Computed values

Compound, Symmetry, Case, Functional, Remark, Mean electron effective mass [electron masses], measured
2H-SiC, No. 186, under uniaxial strain of -2.25% in the [112̄0] direction, GLLB-SC, -, 0.37, unstrained SiC (phase not stated): electron mass = 0.6 m_e (mean value)
WSSe, -, 2D slab, DFT-PBEsol, -, 0.41, -
Sc2Se2Te, -, "sheet, +2.4% biaxial strain in its plane", DFT (LDA), -, 0.85, -
tetragonal CdSiP₂, No. 122, keeping the CdSiAs₂ lattice, DFT-PBEsol, -, 0.09, -
triclinic CsSrCl₃, No. 1, -, DFT (LDA), -, 0.41, -
Ba2PbSn3O9, P4/mmm, +2% uniaxial strain along [100], DFT-PBEsol, -, 0.18, -
3R-MoSe₂, No. 160, "(0001) biaxial strain, ε = +1.5%", GFN1-xTB (tight binding), doubtful: it relaxed to a cell whose proportions differ from the given one's by over 8%, 0.91, "MoSe2 (1H monolayer, P63/mmc): electron mass = 0.8 m_e (monolayer, temperature dependence of Shubnikov-de Haas oscillation amplitude)"
Cu2Se, Pn-3m, at 1.5 GPa, DFT (r2SCAN), -, 0.26, -
K4ZnP2, C2221, +1.5% biaxial strain in the (001) plane, DFT-PBEsol, -, 0.24, -
WTe₂, -, 2D slab, DFT-PBE, -, 0.32, -
cubic KLaHfZrO₆, No. 216, -, DFT (r2SCAN), -, 2.85, -
trigonal Se, No. 154, under uniaxial strain of +1% in the [0001] direction, optB88-vdW, -, 0.11, -
orthorhombic ordered Na₀.₇₅Li₀.₂₅Ge, No. 62, -, DFT-PBEsol, doubtful, 0.35, -
rhombohedral Ba₂BiTaO₆, No. 148, "(0001) biaxial strain, ε = -1%", DFT-PBEsol, -, 0.49, -
orthorhombic ordered Hf₀.₅Zr₀.₅O₂, No. 59, "+6.75% shear, axes [100] and [001]", vdW-DF2, doubtful: the differences between the cells may be largely numerical noise or rounding, 0.99, -
monoclinic WMoS₃Se, No. 8, "(100) biaxial strain, ε = -3%", GFN1-xTB (tight binding), doubtful: it relaxed to a cell whose proportions differ from the given one's by over 8%, 0.86, -
orthorhombic AlB₇N₈, No. 25, -, DFT (LDA), -, 0.62, -
Bi₆SSe₄Te₄, -, 2D slab, DFT-PBEsol, -, 0.10, -
monoclinic InGaAl₄N₆, No. 8, -, DFT-PBE, -, 0.24, -
orthorhombic ordered GeS₀.₅Se₀.₅, No. 31, "(010) biaxial strain, ε = +0.8%", DFT (LDA), doubtful, 0.27, -
tetragonal Pb₃HfTi₂O₉, No. 123, -, DFT-PBEsol, -, 0.70, -
trigonal In₄ScAlN₆, No. 156, -, DFT-PBEsol, -, 0.12, -
rhombohedral BeMg₃Hg₃S₇, No. 160, "biaxially strained by +1.5% in the (0001) plane, cell otherwise fixed", DFT (LDA), -, 0.11, -
rhombohedral YAlN₂, No. 166, -, DFT (LDA), -, 0.30, -